## Hf7Sn8TcF48 (Fm-3m)
r2SCAN0 results
calculated bandgap: 5.37 eV

## Lu2Ni21B6 (Fm-3m)
r²SCAN results
total magnetic moment per atom: 0.04 μB per atom

## ZrTi4N (C2/c), dilute solid solution of manganese
r²SCAN results
solution energy of Mn relative to its pure element: 0.00 eV
Mn dissolution enthalpy under solute-saturated conditions: 0.24 eV
Mn impurity relaxation volume Ω_rel: -6.6 Å^3

## CaAl2P2 (R-3m)
HSE results
volume: 21.3 A^3/atom

## PbCd12Zn3Se16 (I-43m)
r2SCAN+rVV10 results
E_form: -0.71 eV/atom

## CaGdPt4 (F-43m), (331)-oriented surface
r²SCAN results
E_surf: 1.51 J/m²

## Heusler Ru2CrSn
r²SCAN results
shear elastic modulus: 128 GPa
Young's modulus of elasticity: 323 GPa

## Sr(VO)2(PO4)2 (Fdd2)
HSE results
volume: 11.5 A^3/atom
experiment: volume 11.50 Å³/atom (293 K, diffraction)

## monoclinic Ga2Se3
r²SCAN results
crystal density: 4.95 g cm⁻³
energy above the lowest-energy combination of other phases: -21 meV per atom
atomization energy per atom: 3.36 eV/atom
experiment: Ga2Se3 (phase not stated): cohesive energy 3.37 eV per atom (heats of formation)

## Mg2GeSe4 (Pnma)
HSE results
calculated lowest direct bandgap: 2.57 eV
experiment: band gap 2.02 eV (orthorhombic, single crystal)

## NaCuTe2 (P4/nmm)
r²SCAN results
E_form: -0.46 eV/atom

## beta-V2N (P-31m)
r²SCAN results
specific surface energy of the easiest face in its most favourable termination: 2.38 J/m²
work function Φ for the most stable facet and termination: 4.28 eV

## GaAl3Sb4 (P-43m), Be substitutional on Ga (Be_Ga)
the study of a defect (r2SCAN+rVV10, against HSE06's band edges) results
ΔEf of the defect at midgap under optimal growth conditions for its formation: 0.18 eV

## Pd16B3 (C2/c), interstitial Br
r²SCAN results
binding energy for single-Br insertion: -3.40 eV
volume change on inserting one Br atom: 29.8 Å^3
change in the cell's net magnetic moment due to a single bromine interstitial: 0.00 μB

## MnNi7 (Fm-3m)
r2SCAN+rVV10 results
specific surface energy of the easiest face in its most favourable termination: 2.37 J/m²
work function Φ for the most stable facet and termination: 4.92 eV

## ZnPbBiAs (R3m)
r2SCAN+rVV10 results
total magnetic moment per atom: 0.00 μB per atom

## KCr3S5 (C2/m)
HSE results
calculated lowest direct bandgap: 2.13 eV

## W2N3 (Cm)
r²SCAN results
total magnetic moment per atom: 0.00 μB per atom

## Pr3P2 (C2/m), (010)-oriented surface
r2SCAN+D4 results
E_surf: 1.00 J/m²

## Mo3Ge (P42/nbc)
r²SCAN results
volume: 15.4 A^3/atom

## Co10GaB3 (Fm-3m), O at an interstitial site (O_i)
r²SCAN results
remark: with a doubt in its output
binding energy for single-O insertion: 0.78 eV

## Co2PdNb4Te12 (C2/m)
r2SCAN+rVV10 results
crystal density: 7.13 g cm⁻³
energy above the lowest-energy combination of other phases: 16 meV per atom
atomization energy per atom: 4.19 eV/atom
total density of states (TDOS) at EF: 0.18 per eV per atom

## InSiS3 (P-31m)
a learned potential, on slabs that it relaxed and DFT didn't results
area-weighted surface energy of the Wulff shape (MLIP-relaxed slabs, no DFT relaxation): 0.29 J/m²
area fraction of the dominant facet family in the Wulff shape (MLIP-relaxed slabs, no DFT relaxation): 62 %
Wulff shape flatness (MLIP-relaxed slabs, no DFT relaxation): 4.05
elongation of the equilibrium crystal shape from slabs relaxed with a machine-learned potential rather than DFT: 1
equilibrium morphology sphericity (slabs optimised by ML potential, not by DFT): 0.694

## Ta3B2 (P4/mbm)
r²SCAN results
incompressibility: 273 GPa

## LaZn2PN4 (I-42m)
the study of doping limits (r2SCAN, against HSE06's band edges) results
n-type doping limit (E_CBM − EF): 1.07 eV
p-type doping limit relative to the valence band maximum: 0.27 eV

## PtCd2In (P63/mmc), (11-20)-oriented surface
RPBE results
remark: perhaps lowered by a distortion
E_surf: 0.54 J/m²

## L10 TiAl
r2SCAN+rVV10 results
remark: the magnetic order is undecided
maximum atomic magnetic moment μ_max: 0.31 μB
magnetization: 0.00 T
absolute spin polarisation at the Fermi level: 0.00 %
energy by which FM order is favored over the best competing order: -1 meV per magnetic atom

## Pd3Sn2P (Cmc21)
r²SCAN results
E_form: -0.47 eV/atom

## Sr2CdP2 (Cmc21)
r²SCAN results
ε_elec from r2SCAN: 8.02

## Cd3Zn2TeSe4 (Imm2)
r2SCAN+rVV10 results
minimum swap energy ΔE_swap over pairs of unlike atoms: -0.05 eV

## Ag2HgGeTe2S2 (C2), Cu at an interstitial site (Cu_i)
the study of a defect (r2SCAN+rVV10, against HSE06's band edges) results
ΔEf of the defect at midgap under optimal growth conditions for its formation: 0.64 eV
energy to form the interstitial from its elemental reservoir at a mid-gap Fermi level: 0.27 eV

## Lu3Os2Ga9 (Immm)
r²SCAN results
incompressibility: 121 GPa